FeO (No. 15) by r2SCANh => formation energy -1.46 eV per atom [expt.: FeO (wüstite, Fm-3m): formation enthalpy -272 kJ/mol (298.15 K, actual composition about Fe0.95O)]
(100)-oriented Sc3PbC surface (No. 221) by r2SCAN+rVV10 => surface energy 1.46 J/m²
ZnMnAl4Se8 (No. 81) by r²SCAN => formation energy -1.00 eV per atom
(10-10)-oriented Sc3V2Si3 surface (No. 193) by RPBE => adsorption energy of whole N2 in RPBE -2.05 eV
(110)-oriented YAg16Ga7B8S32 surface (No. 82) by r²SCAN => surface energy 0.36 J/m²
Pb2Pa2O7 (Cc) by r²SCAN => net magnetic moment 0.00 μB per atom
ScZrN (No. 187) by r²SCAN => formation energy -1.38 eV per atom
(0001)-oriented ilmenite NaSbO3 surface (No. 148), atoms: as cut by r²SCAN => semilocal ionisation energy 4.60 eV, semilocal electron affinity 0.92 eV
(131)-oriented Pu2Al3Si4 surface (No. 64) by r²SCAN => surface energy 1.11 J/m²
CuBS2 (No. 122) by r2SCANh => volume 14.1 Å³ per atom
Ag2CdGeTe4 (No. 82), V_{Te}[0] center, Te-rich by r2SCAN+rVV10 => formation energy 1.75 eV
SrZnOSe (No. 186) by r2SCAN+rVV10 => volume 20.4 Å³ per atom
TaW2B4 (Immm), (112) surface by r²SCAN => adsorption energy of whole CO2 in r2SCAN -0.97 eV
ordered Hf2.5Zr0.5C2 (No. 12) by r²SCAN => formation energy -0.85 eV per atom
Ba4CoNbO8 (No. 65) by r²SCAN => net magnetic moment 0.00 μB per atom
Rb3YF6 (No. 225) by r2SCAN+rVV10 => volume 21.4 Å³ per atom [expt.: Rb3YF6 (I4/mmm): volume 20.16 Å³/atom (diffraction)]
Zr30N36Cl (Cm), no spin by r²SCAN => formation energy -1.78 eV per atom
hexagonal WC (P-6m2), no spin by r²SCAN => formation energy -0.18 eV per atom [expt.: WC (P-6m2): formation enthalpy -41 kJ/mol (298 K)]
Cr4Al (No. 139) by r²SCAN => formation energy -0.08 eV per atom
Hf2GeN (No. 194), C_{i} center by r²SCAN => binding energy of one added C atom -0.93 eV, volume that one added C atom takes up 8.1 Å³, change of the cell's net moment with one C atom added 0.00 μB
Y3InO6 (R-3), (12-32) surface by r²SCAN => surface energy 1.47 J/m²
Cu8GeS6 (Pmn21) by HSE => computed band gap 1.71 eV
Mn5Pd10In4Sb (R-3m) by r²SCAN => density 9.79 g/cm³, energy above competing phases 12 meV/atom, cohesive energy 4.01 eV/atom, states at Fermi level 0.40 per eV per atom
ordered In0.5Ga1.5O3 (No. 2), In_{Ga} center by the study of a defect (r2SCAN, against HSE06's band edges, with one trapped carrier's self-interaction removed) => defect's formation energy in mid-gap, under the growth that favours it 0.15 eV
Zn2VN3 (No. 36) by r²SCAN => flatness of the equilibrium shape 1.27, share of the equilibrium shape on its main form of face 33 %, mean surface energy of the equilibrium shape 1.54 J/m²
mitrofanovite Pt3Te4 by r2SCAN+rVV10 => density 10.94 g/cm³, energy above competing phases -6 meV/atom, cohesive energy 4.42 eV/atom, states at Fermi level 0.29 per eV per atom
Mg36Ir17Ag (No. 123) by r²SCAN => net magnetic moment 0.00 μB per atom
LaCoSbO (No. 129) by r²SCAN => bulk modulus 78 GPa
NaLaPdO3 (No. 12), V_{O}[0] center, O-rich by r²SCAN => formation energy 2.91 eV
ZrTa2N (No. 129) by GGA-PBEsol => density 12.88 g/cm³, energy above competing phases 31 meV/atom, states at Fermi level 0.63 per eV per atom
MgSnO3 (R3c) by r²SCAN => hole self-trapping energy 0.67 eV, depth of the self-trapped hole's level 1.83 eV, depth of the level of a hole self-trapped on O 1.83 eV
Zr2N (P-3m1), (0001) surface, slab: large by RPBE => adsorption energy of CO by RPBE -2.51 eV